Simulation summary

Zr₁.₅Hf₀.₅CuSb₃ [P-4m2], chemically disordered alloy; r2SCAN; formation enthalpy -0.49 eV/atom
tetragonal NaRbO (101) [P4/nmm], Rb-terminated, with Na beneath; r2SCAN; surface LUMO depth below the bulk conduction band minimum 1.60 eV; half the trace of the surface stress tensor (tensile positive) 1.3 N/m
Ga2S3 [Imm2], O on S's site, site 2a at 0 0 0.24; r2SCAN with HSE06 band edges; FWHM at 300 K of the luminescence from hole capture by a centre of charge -2 0.53 eV
alpha-GaAgO₂, F-on-O substitution (F_O), μi fixed by the host's decomposition phases; r2SCAN with HSE06 band edges (remark: further charges may be stable); defect formation energy of the +1 charge state for EF at the valence band edge -0.38 eV; defect formation energy of the 0 charge state for EF at the valence band edge 1.60 eV
orthorhombic AlYC [Cmcm], (Al_Y + Y_Al) defect complex, charge: 0; r2SCAN+rVV10; ΔE for site exchange of a nearby atom pair 3.94 eV
magnesite (MgCO₃) [R-3c], O monovacancy (V_O); r2SCAN with HSE06 band edges; ε(2+/+) − Ev 2.09 eV; Ec − ε(2+/+) 5.08 eV; ε(+/0) − Ev 2.84 eV; Ec − ε(+/0) 4.32 eV; ε(0/−) − Ev 6.25 eV; Ec − ε(0/−) 0.92 eV
3R-WSe₂, W self-interstitial (Wᵢ); r2SCAN+rVV10 with HSE06 band edges (remark: further charges may be stable); ε(2+/+) − Ev 0.39 eV; Ec − ε(2+/+) 1.16 eV; ε(+/0) − Ev 0.88 eV; Ec − ε(+/0) 0.66 eV
LaAs₀.₂₅V₀.₇₅O₄ [P2₁/c], chemically disordered alloy; HSE06; calculated Eg^SOC 5.23 eV; calculated lowest direct bandgap 5.38 eV; calculated bowing parameter b of the energy gap 2.58 eV
cubic NbC (110), NbC-terminated, with NbC beneath; r2SCAN; work function 3.79 eV; vs measured: NbC (Fm-3m): work function = 4.1 eV
skutterudite IrAs₃, O-on-As substitution (O_As); r2SCAN with HSE06 band edges; unpaired electron number in the q = 0 state 1; unpaired electron number in the q = -1 state 0.00
wurtzite GaN [P63mc], Mn on Ga's site next to Sn on Ga's site; HSE06; association energy for Fermi energy at the valence band edge (isolated defects minus complex) -0.79 eV; association energy for Fermi energy at mid-gap (isolated defects minus complex) 0.47 eV; association energy for Fermi energy at the conduction band edge (isolated defects minus complex) 0.47 eV; association energy for neutral pair from neutral constituents (isolated defects minus complex) 2.07 eV
InSbSe [Pm], Cl on Se's site, site 1b at 0.08 0.5 0.81; r2SCAN+rVV10 with HSE06 band edges; E_ZPL (hole capture, initial charge -1) 0.78 eV; relaxation energy for hole capture in charge state -1 0.48 eV; average vibrational quantum for hole capture by a center of charge -1 11 meV; lower-bound Huang-Rhys factor for capture of a hole by the defect with charge -1 43.1; classical NMP hole-capture barrier (initial charge state -1) 0.04 eV
SrWON2 [P1], Sr on W's site, site 1a at 0.64 0.62 0.11; r2SCAN with HSE06 band edges (remark: further charges may be stable); unpaired electron number in the q = 0 state 0.00; unpaired electron number in the q = -1 state 1; unpaired electron number in the q = -2 state 0.00; unpaired electron number in the q = -4 state 0.00
Ag3SbSe2S2 [C2], (100) surface, ending in Ag over Se, from the bulk band edges; HSE06; electron affinity χ 4.74 eV
tetragonal Mo₅Si₃, dilute As dopant; r2SCAN (remark: it replaces Si); heat of solution ΔH_sol at the solubility limit 0.66 eV; solute misfit volume 1.8 Å³ per solute atom
cation-ordered wurtzite WZn₃N₄ (001), terminated by 3 N, with Zn₃W beneath, from the bulk band edges; r2SCAN; ionisation energy 6.58 eV